First-principles data

Calculations on FeSbS [Fdd2] (no spin) with GGA-PBE yield a formation energy of -0.3 eV per atom.
In the lab, V2CdO4 (Fd-3m) shows a volume of 11.74 Å³/atom (diffraction). Calculations on tetragonal V$_2$CdO$_4$ [I4$_1$/a] with r2SCAN+U yield a volume of 12 Å³ per atom.
Calculations on orthorhombic Pb$_2$S$_3$ [Pnma] (compare: mixture) with GGA-PBE yield a volume in PBE of 29.91 Å³ per atom and a formation energy in PBE of -0.294 eV per atom.
Experimentally, BiTe (P-3m1) has a formation enthalpy of -34 kJ/mol (298 K, EMF of concentration cells). With r2SCAN+D4, we obtain for tsumoite (BiTe) a formation energy of -0.2 eV per atom.